Calculated properties

PBEsol gives wurtzite ZnSe (remark: doubtful) an orientationally averaged electronic relative permittivity εr,∞ of 7.246. In experiments on ZnSe (F-43m), the electronic permittivity is 5.9.
PBE gives YScInN3 (I4mm) (biaxially strained by -2% in the (100) plane) (remark: doubtful) an orientationally averaged electronic relative permittivity εr,∞ of 10.45 and a long-wavelength refractive index n∞ averaged over polarisation directions of 3.233.
r2SCAN predicts that YGaN2 (P3m1) (biaxially strained by +2.4% in the (0001) plane) (remark: doubtful) has an orientationally averaged electronic relative permittivity εr,∞ of 6.829.
PBE+D3(BJ) gives trigonal Se (P3221) (+0.8% biaxial strain in the (0001) plane) (remark: doubtful) an orientationally averaged electronic relative permittivity εr,∞ of 20.18 and a long-wavelength refractive index n∞ averaged over polarisation directions of 4.493. Experimentally, unstrained Se (P3121) has a refractive index of 3 (at 589 nm, in the basal plane, 298 K). Experimentally, unstrained Se (trigonal, P3121) has an electronic permittivity of 12.8 (along c).
PBE gives rock-salt YbSe an orientationally averaged electronic relative permittivity εr,∞ of 5.811, a long-wavelength refractive index n∞ averaged over polarisation directions of 2.410 and a ne − no of 0.000.
PBEsol gives Ce2TiO6 (P-3m1) (remark: doubtful) an orientationally averaged electronic relative permittivity εr,∞ of 8.763 and a long-wavelength refractive index n∞ averaged over polarisation directions of 2.960.
PBEsol gives t-HfO2 (biaxially strained by +1% in the (001) plane) an orientationally averaged electronic relative permittivity εr,∞ of 5.000, a long-wavelength refractive index n∞ averaged over polarisation directions of 2.236 and a ne − no of -0.136. Experiment gives unstrained HfO2 (phase not stated) an electronic permittivity of 4 (from refractive index squared) and a refractive index of 2.08 (at 600 nm, 298 K).
PBEsol gives CaC2 (P-1) (started as P-1 (form 2)) an orientationally averaged electronic relative permittivity εr,∞ of 4.091 and a long-wavelength refractive index n∞ averaged over polarisation directions of 2.023. Measurements on CaC2 (phase not stated) find a refractive index of 1.75 (at 589 nm, tetragonal form).